GFN1-xTB (tight binding) gives In4P2AsSb [P-4m2] (at 2 GPa) (remark: without LO-TO splitting) a highest Γ-point phonon frequency of 349 1/cm. WC predicts that InGa3P4 [P-4m2] has a computed energy gap of 1.22 eV. DFT (PBEsol) gives CuAu-ordered Ga<sub>2</sub>PAs a hole conductivity effective mass (directional harmonic mean) of 0.143 m_e. PET-OMat-S (machine-learned potential) gives Sn<sub>6</sub>Cu<sub>5</sub>Au [C2/m] (+3% biaxial strain in the (010) plane, other dimensions held) a strain energy per atom of 17.55 meV per atom and a direction-averaged in-plane stress σ<sub>ip</sub> (positive for tension) of 4.320 GPa. DFT (PBE) gives fcc Fe [Fm-3m] (remark: not the ground state) a magnetic moment of 1.06 Bohr magnetons per atom. Measurements on Fe (fcc, Fm-3m) find a saturation moment per atom of 2.5 μB (film, metastable fcc, epitaxial, high-spin, lattice constant 3.65 A). GLLB-SC gives GeBi<sub>2</sub>Sb<sub>2</sub>Te<sub>7</sub> [P-3m1] a hole conductivity effective mass (directional harmonic mean) of 0.077 m_e. PBE+U predicts that Cr<sub>2</sub>NbO<sub>6</sub> [Aea2] has a unit-cell parameter a of 5.349 Å, a cell length b of 15.92 Å and a c lattice constant of 5.391 Å. DFT (PBEsol) gives AlGaMgSe<sub>4</sub> [I-4] a computed energy gap of 2.22 eV. rigid-ion Morse (force field) gives Fe<sub>2</sub>MgO<sub>4</sub> [I4<sub>1</sub>/amd] (+0.8% biaxial strain in the (100) plane) a V/N of 10.4 Å^3/atom. As measured, unstrained Fe2MgO4 (P4122) has a volume of 9.98 Å³/atom (diffraction). LAK predicts that Sc2NbVAl4Sb4 [C222] (+1.6% biaxial strain in the (010) plane) has a DOS within ~0.4 eV of E<sub>F</sub> of 0.467 states/eV per atom. MACE-MPA-0 (machine-learned potential) gives Mg<sub>4</sub>CaBaP<sub>4</sub> [P2/m] (+2% biaxial strain in the (100) plane) a V/N of 23.9 Å^3/atom. DFT (PBEsol) gives Cu<sub>2</sub>CaGe<sub>2</sub> [I4/mmm] a heat of formation of -0.41 eV per atom. DFT (PBEsol) gives AgCoGdB<sub>2</sub> [I-4m2] (at 12 GPa) a relative volume change of -6.161 %. DFT (PBE) gives Au<sub>2</sub>CoFe<sub>3</sub> [P3m1] a magnetic moment of 1.62 Bohr magnetons per atom. GFN1-xTB (tight binding) predicts that In<sub>5</sub>P<sub>3</sub>As<sub>2</sub> [I-4m2] has a V/N of 27.1 Å^3/atom. AM05 gives wurtzite AlSb (+1.5% biaxial strain in the (0001) plane) a hole conductivity effective mass (directional harmonic mean) of 0.195 m_e. Experimentally, unstrained AlSb (F-43m) has a hole mass of 0.4 m_e. DFT (PBEsol) predicts that CO<sub>2</sub> [P6<sub>2</sub>22] has an effective mass of electrons of 1.18 m_e. hybrid DFT (HSE06) gives Ge<sub>5</sub>Se<sub>2</sub>Te<sub>3</sub> [R-3m] (at 1 GPa) a computed energy gap of 0.40 eV. SevenNet-0 (machine-learned potential) predicts that Ge<sub>3</sub>Si [R-3m] (+3% biaxial strain in the (0001) plane) has a strain energy per atom of 10.60 meV per atom and a direction-averaged in-plane stress σ<sub>ip</sub> (positive for tension) of 2.428 GPa. DFT (PBE) predicts that NbHf<sub>3</sub>O<sub>8</sub> [P2/m] (remark: doubtful) has a heat of formation of -3.16 eV per atom. DFT (LDA) gives Ga<sub>2</sub>Ni<sub>2</sub>N [P4/mmm] (remark: doubtful: it includes the strain energy of another functional's geometry) a heat of formation of 0.21 eV per atom. DFT (PBEsol) predicts that FeBiSc<sub>2</sub>O<sub>6</sub> [Cm] (remark: doubtful) has a hole conductivity effective mass (directional harmonic mean) of 1.704 m_e. DFT (PBEsol) predicts that Zr5C2N3 [R-3m] has a heat of formation of -1.57 eV per atom. DFT (PBEsol) predicts that CrMnO4 [Cmmm] (-2.25% uniaxial strain along [100]) has a longest center-to-vertex distance in the O coordination polyhedron of 1.890 Å and an average strain perpendicular to the loading direction of 0.381 %.